First-principles data

CuSiO3 [Pmn21], at 0.5 GPa | r²SCAN+D4 | mean atomic volume 12 Å3/atom; vs measured: CuSiO3 (R-3) at ambient pressure: volume 15.50 Å³/atom (diffraction)
rock-salt cesium fluoride [Fm-3m, cubic] | DFT-LDA | mean atomic volume 25 Å3/atom; vs measured: volume 27.11 Å³/atom (diffraction)